Calculated properties

With GGA-PBEsol, we obtain for HfNbCr4 (space group F-43m) (-1.5% biaxial strain in the (110) plane) (remark: without LO-TO splitting) a top optical phonon of 409 cm-1.
With GGA-PBEsol, we obtain for SnGeSi2O8 (space group C2/m) (remark: without LO-TO splitting) a top optical phonon of 845 cm-1.
With r2SCAN meta-GGA, we obtain for TaBiCaBaO6 (space group Cm) (cell parameters taken from BaSrBiTaO6) (remark: without LO-TO splitting) a top optical phonon of 747 cm-1.
Calculations on Au2AgPSe4 (space group I222) (at a pressure of 1.5 GPa) with PET-OMat-S (machine-learned potential) (remark: without LO-TO splitting) yield a top optical phonon of 405 cm-1.
Calculations on InCdAgSe3 (space group Cm) with GGA-PBEsol (remark: without LO-TO splitting) yield a top optical phonon of 217 cm-1.
Calculations on SnPd2Ca (space group R-3m) with HSE06 hybrid DFT (remark: without LO-TO splitting) yield a top optical phonon of 216 cm-1.
Calculations on Pb3GeSi6 (space group R3m) with PET-OMat-S (machine-learned potential) (remark: without LO-TO splitting) yield a top optical phonon of 432 cm-1.
With PET-MAD-S 1.6 (machine-learned potential), we obtain for Pb2Zn2AsP2Sb (space group C2) (remark: without LO-TO splitting) a top optical phonon of 314 cm-1.
With CHGNet 0.3.0 (machine-learned potential), we obtain for SnGeSi6 (space group Pm) (+2.25% shear deformation between [100] and [001]) (remark: without LO-TO splitting) a top optical phonon of 376 cm-1.
Calculations on SnSeTe (space group P-3m1) (biaxial ε∥ = -1.5%, (0001) plane) with DFT-LDA (remark: doubtful: it relaxed to a cell whose proportions differ from the given one's by over 8%; without LO-TO splitting) yield a top optical phonon of 224 cm-1.
With r2SCAN+rVV10, we obtain for hexagonal GeSb4Te7 (space group P-3m1) (uniaxial strain ∥ [11-20]: +1.5%) (remark: without LO-TO splitting) a top optical phonon of 172 cm-1.
With r2SCAN+D3(BJ)-ATM, we obtain for Rb6OTe2 (space group P-3m1) (cell parameters taken from Cs6OTe2) (remark: without LO-TO splitting) a top optical phonon of 238 cm-1.
With PBEsol+D3(BJ), we obtain for Sr6SnGeNF (space group F-43m) (remark: without LO-TO splitting) a top optical phonon of 423 cm-1.
With HSE06 hybrid DFT, we obtain for Zr2InN (space group R-3m) (remark: without LO-TO splitting) a top optical phonon of 528 cm-1.
With HSE06+D3, we obtain for Ga3InTe3S (space group P3m1) (at a pressure of 1.5 GPa) (remark: without LO-TO splitting) a top optical phonon of 299 cm-1.
Calculations on Ga2ZnSiAs4 (space group I-42m) (under biaxial strain of +2% in the (100) plane, other dimensions fixed) with GGA-PBEsol (remark: without LO-TO splitting) yield a top optical phonon of 360 cm-1.
Calculations on stannite Cu2ZnGeSe4 (space group I-42m) (+2% biaxial strain in the (001) plane, other dimensions held) with MACE-MPA-0 (machine-learned potential) (remark: without LO-TO splitting) yield a top optical phonon of 230 cm-1.
With Stillinger-Weber (force field), we obtain for Zn2SeTe (space group P3m1) (at a pressure of 0.5 GPa) (remark: without LO-TO splitting) a top optical phonon of 323 cm-1.
Calculations on Ru2ZrSi2 (space group I4/mmm) with GGA-PBEsol (remark: without LO-TO splitting) yield a top optical phonon of 492 cm-1.
Calculations on GaAl3P2Bi2 (space group R3m) (biaxial ε∥ = -1.5%, (0001) plane) with MACE-MPA-0 (machine-learned potential) (remark: without LO-TO splitting) yield a top optical phonon of 415 cm-1.
With r2SCAN meta-GGA, we obtain for BaSiP2O8 (space group C2/m) (-3% uniaxial strain along [010]) (remark: without LO-TO splitting) a top optical phonon of 1229 cm-1.
Calculations on β-GaTe (uniaxial strain ∥ [1-100]: -2.4%) with rVV10 (remark: without LO-TO splitting) yield a top optical phonon of 268 cm-1. Measurements on GaTe (P63/mmc) find a highest zone-centre phonon of 287.1 cm⁻¹ (film, micro-Raman).
With DFT-LDA, we obtain for AlGaPSb (space group R3m) (remark: without LO-TO splitting) a top optical phonon of 385 cm-1.
Calculations on BiLi2NaBr6 (space group R3) with HSE06 hybrid DFT (remark: without LO-TO splitting) yield a top optical phonon of 228 cm-1.